Calculated properties

## Ba2LuAlSe5 in No. 2
r2SCAN+rVV10 results
Al–Se nearest-neighbor distance: 2.34 Å
Lu–Se nearest-neighbor distance: 2.74 Å
Ba–Se nearest-neighbor distance: 3.21 Å

## Y2ScRhGa3Sn2 in No. 38
r²SCAN results
C11: 165 GPa
C12: 61.8 GPa
C13: 45.5 GPa
C22: 124 GPa
C23: 59.6 GPa
C33: 107 GPa

## perovskite-type CeRh3B
r²SCAN results
cell volume per atom: 14.9 A^3/atom
measured: volume 14.56 Å³/atom (diffraction)

## Cu2AuGaSe4 in I-42m
r²SCAN results
cell volume per atom: 22.2 A^3/atom

## yttrium iron borate in No. 152
r2SCAN+U results
hole eff. mass (ab plane): 4.0 m0
mh* (∥ c): 5.8 m0

## La6SiAs2Te3 in No. 12
r2SCAN+rVV10 results
L* value: 61
CIELAB a* (+ red, − green): -5
CIE 1976 b* coordinate: -5
C* value in CIELAB color space: 7

## NaNiTc2O8 in No. 12
r2SCAN+U results
ΔHf: -1.64 eV/atom

## LiCuNpO4 in No. 74
r2SCAN+U results
size of the Cu NMR quadrupolar coupling CQ: 44.8 MHz
highest Cu NQR frequency: 22.4 MHz